First-principles data

Formula; Symmetry; Method; Volume [Å³/atom]; experimental value
LaRh2AsP; I4mm; PBEsol; 17.7; -
zinc-blende magnesium telluride; -; PBEsol; 33.4; MgTe (P63mc): volume 32.42 Å³/atom (diffraction)